ordered TiV2Mo0.5W0.5Ge2 (Cm, No. 8), constrained to the Ti2V4MoWSi4 lattice | HSE06 | computed E_gap: 0.00 eV
Ba6Pt5O15 (R32, No. 155) | HSE06 (remark: doubtful: a missing or small moment may come from starting with too little spin, or none) | computed E_gap: 0.00 eV
ScBiO4 (Cmmm, No. 65), +1% biaxial strain parallel to (010) | GW (G0W0@HSE06) | computed E_gap: 2.18 eV
CdInN (P4/nmm) | HSE06 | computed E_gap: 0.00 eV
Mn2Fe3Al4 (P-3m1, No. 164) | HSE06 (remark: doubtful) | computed E_gap: 0.00 eV
MnNi3Se2S2 (Cmm2, No. 35), constrained to the CoNi3Se2S2 lattice | HSE06 | computed E_gap: 0.00 eV
Pd5Sn (C2/m, No. 12), constrained to the Au5Sn lattice | PBEsol | computed E_gap: 0.00 eV
Y3Tl (Pm-3m, No. 221), +0.75% biaxial strain parallel to (111) | LDA | computed E_gap: 0.00 eV
Ca8Co (Fm-3m, No. 225), under uniaxial strain of +0.75% in the [110] direction | HSE06 | computed E_gap: 0.00 eV
Cr2TeO6 (P42/mnm), spins ferromagnetic | MS2 | computed E_gap: 1.24 eV
LaIn2 (P6/mmm, No. 191), constrained to the GdIn2 lattice | HSE06 | computed E_gap: 0.00 eV
C18H10Cl2O2S2 (P-1), -1.5% uniaxial strain along [100] | rVV10 | computed E_gap: 1.20 eV [expt.: unstrained C18H10Cl2O2S2 (P-1): optical gap 2.08 eV (295 K, optical spectroscopy)]
ordered SnS0.4Se0.2Te0.4 (R-3m, No. 166), -0.8% biaxial strain parallel to (0001) | HSE06 | computed E_gap: 0.00 eV
C5H4I2OS2 (C2/c, No. 15) | LDA | computed E_gap: 1.89 eV
CuGa2Te4 (I-42m, No. 121), relaxed from I-42m | rMS-RPBEl | computed E_gap: 0.00 eV
Ru5Co (P2/m, No. 10), constrained to the Fe5Co lattice | PBEsol | computed E_gap: 0.00 eV
Mn2Ir2Co2GaSi (P-4m2, No. 115) | HSE06 | computed E_gap: 0.00 eV
Cd4IrAuIn2 (P-6m2, No. 187) | HSE06 | computed E_gap: 0.00 eV
MnNbZn4 (F-43m) | vdW-DF | computed E_gap: 0.00 eV
Ba3Mg2Cu2Bi4 (P-3m1), +1% biaxial strain in the (0001) plane | HSE06 | computed E_gap: 0.50 eV
Rb2NiF5 (P4/mmm), spins alternating (100) planes | HSE06 | computed E_gap: 2.78 eV
rock-salt potassium bromide (Fm-3m, No. 225), under uniaxial strain of -1.5% in the [111] direction | PBEsol | computed E_gap: 4.31 eV [expt.: unstrained KBr (NaCl structure, Fm-3m): band gap 7.5 eV (approximate value)]
ZrMo2Se8 (P-3m1, No. 164) | LDA | computed E_gap: 0.00 eV
Au3AgSn3 (Cm, No. 8) | PBEsol | computed E_gap: 0.00 eV
Zr6PdSe2 (P-62m, No. 189) | r2SCAN+SOC | computed E_gap: 0.00 eV
GeSe3 (P21/m), +1.6% biaxial strain in the (001) plane | HSE06 | computed E_gap: 0.30 eV [expt.: GeSe3 (amorphous): optical gap 2.09 eV (film, PECVD, as-deposited, contains hydrogen, Tauc plot)]
MgCd2Zn3S6 (P3m1, No. 156), +1% biaxial strain parallel to (11-20) | SCAN0 | computed E_gap: 3.37 eV
HfSc2Zn3 (P4/mmm, No. 123) | HSEsol | computed E_gap: 0.00 eV
SbOCl (P4/nmm), on the lattice of SbOBr | HSE03 | computed E_gap: 2.57 eV
La2SiO5 (C2/c) | r2SCAN+SOC | computed E_gap: 4.50 eV [expt.: La2SiO5 (P21/c): optical gap 4.94 eV (undoped, indirect Tauc plot, diffuse reflectance)]
AuBiTe (C2/c, No. 15) | HSE06 | computed E_gap: 0.47 eV
MgZr2Mo (P4/mmm, No. 123), under uniaxial strain of +0.75% in the [001] direction | SOGGA11 (remark: doubtful: it relaxed to a cell whose proportions differ from the given one's by over 8%) | computed E_gap: 0.00 eV